BaSrFe2O6 in P4/mmm by PET-OMat-S (machine-learned potential) (remark: without LO-TO splitting) => top zone-centre optical mode 478 1/cm
Sn3Si6C in Imm2, -0.5% biaxial strain in the (001) plane by r2SCAN meta-GGA (remark: doubtful: the k-mesh, or the interpolation on it, may be too coarse) => DOS within ~0.2 eV of E_F 0.116 states/eV per atom
cinnabar cadmium(II) telluride in #152, +2.4% shear deformation between [11-20] and [0001] by HSE12s => strong-absorption edge at α = 10 × 10⁴ cm⁻¹ 2.902 eV, reflectivity R(λ = 589 nm) 31.66 %, refractive index at 589 nm 3.554, 589 nm extinction coefficient 0.254, refractive index at 193 nm 1.498, 193 nm extinction coefficient 2.414; vs expt.: unstrained CdTe (F-43m): refractive index 2.69 (at 10000 nm, 298 K)
ScTaMoIr in F-43m by r2SCAN+SOC => DOS within ~0.2 eV of E_F 0.909 states/eV per atom
FePt5 in Cmmm, no spin by DFT (PBEsol) => a-axis length 3.839 Å, cell length b 11.57 Å, unit cell dimension c 3.850 Å, crystal density 20.03 g cm⁻³, mean nearest-neighbour distance 2.680 Å
GdGePd in #189 by r2SCAN meta-GGA => DOS within ~0.2 eV of E_F 0.292 states/eV per atom, spin polarization around the Fermi energy 5.55 %, G_VRH 48.06 GPa, Hill-averaged Young's modulus 125.6 GPa, c11 165.6 GPa, c12 69.46 GPa
lanthanum orthotantalate (LaTaO4) in #36, +0.75% shear deformation between [001] and [100] by HSE06 hybrid DFT => computed minimum direct band gap 5.098 eV, total energy per atom referenced to zero strain 0.250 meV atom⁻¹, σ_shear 0.789 GPa
ordered Cd0.75Hg0.25S in #38 by DFT (PBEsol) => volume 25.0 Å^3/atom
Si4Ta3Ti2 in #14 by DFT (PBEsol) => DOS within ~0.4 eV of E_F 0.437 states/eV per atom
CTe2 in P42/mnm by r2SCAN+D3(BJ) => crystal density 4.060 g cm⁻³, mean nearest-neighbour distance 1.905 Å, a-axis length 6.879 Å, unit cell dimension c 4.618 Å, average Te-site bond length (first coordination sphere) 1.905 Å
BaCaPb in #62, (100)-plane biaxial strain: -1% by r2SCAN meta-GGA => volume 38.4 Å^3/atom
CoGeTi in #62 by r2SCAN meta-GGA => a-axis length 6.204 Å, cell length b 3.779 Å, unit cell dimension c 6.953 Å, crystal density 7.312 g cm⁻³, mean nearest-neighbour distance 2.437 Å
lapieite (CuNiS3Sb), biaxially strained by +1% in the (001) plane, cell otherwise fixed by r2SCAN meta-GGA => mean nearest-neighbour distance 2.284 Å, d_min(Cu–first shell) 2.279 Å, maximum first-shell bond length around copper 2.295 Å
Ge2Mo2W in #127 by r2SCAN meta-GGA => bulk modulus B_0 228 GPa
SrCaPtCuAl4 in C2, C2 order by PET-OMAD-S (machine-learned potential) => volume 20.3 Å^3/atom
Sc4Ir3 in R-3m, -0.5% uniaxial strain along [11-20] by r2SCAN meta-GGA => volume 18.6 Å^3/atom
zinc orthosilicate (Zn2SiO4) in #122 by r2SCAN meta-GGA => volume 11.4 Å^3/atom; vs expt.: Zn2SiO4 (R-3): volume 12.52 Å³/atom (diffraction)
Al3CoW2 in #166 by OFR2 (remark: doubtful: it includes the strain energy of another functional's geometry) => ΔH_f -0.25 eV atom⁻¹
Ir3Mg4Pd3Ta2 in #123 by PET-OMat-S (machine-learned potential) (remark: without LO-TO splitting) => top zone-centre optical mode 321 1/cm
Ca2Pt in #225 by DFT (PBEsol) => ΔH_f -0.70 eV atom⁻¹
beta-acetonitrile (C2H3N) in Cmc21, at 1 GPa by rVV10 => computed minimum direct band gap 6.186 eV
Cu3Al2GaSe6 in C2, on the lattice of Cu3Al2InSe6 by HSE06+D3 => computed band gap 1.44 eV
AlCa2NbO6 in #225 by vdW-DF2 => bulk modulus B_0 166 GPa
Lu2S2Te in #71 by HSE06 hybrid DFT => volume 28.5 Å^3/atom
In2N4ScY in #119 by PET-MAD-S 1.6 (machine-learned potential) => c44 123.2 GPa, Poisson's ratio (Hill) 0.259, longitudinal wave velocity of the polycrystalline aggregate 6.933 km/s, transverse wave speed c_T in a polycrystalline solid 3.954 km/s, θ_D from elastic constants 559.0 K
Ca4MgTe4S in Immm by HSE06 hybrid DFT => a-axis length 4.286 Å, cell length b 6.296 Å, unit cell dimension c 21.87 Å, crystal density 4.093 g cm⁻³, mean nearest-neighbour distance 2.988 Å
Br4K2Ni in #139 by HSE06 hybrid DFT => net spin moment 0.29 μ_B/atom
arsenious sulfide (As2S3) in #11 by r2SCAN+D3(BJ) => crystal density 3.707 g cm⁻³, mean nearest-neighbour distance 2.327 Å, a-axis length 7.626 Å, cell length b 3.606 Å, unit cell dimension c 8.015 Å, lattice parameter β (conventional cell) 90.06 deg; vs expt.: As2S3 (phase not stated): density 3.43 g/cm³ (printed as specific gravity)
ordered Zn0.5Cd0.5CsF3 in #123, P = 3 GPa by HSE06 hybrid DFT => volume 16.2 Å^3/atom
wolframite-type zinc tungsten oxide, P = 10 GPa by DSH => computed minimum direct band gap 5.270 eV
C4Cr4Y in #87 by r2SCAN meta-GGA => DOS within ~0.2 eV of E_F 0.487 states/eV per atom, spin polarization around the Fermi energy 32.80 %, largest local spin magnetic moment μ_spin 1.090 μ_B
zirconium orthogermanate (ZrGeO4) in #125 by r2SCAN meta-GGA => computed minimum direct band gap 4.201 eV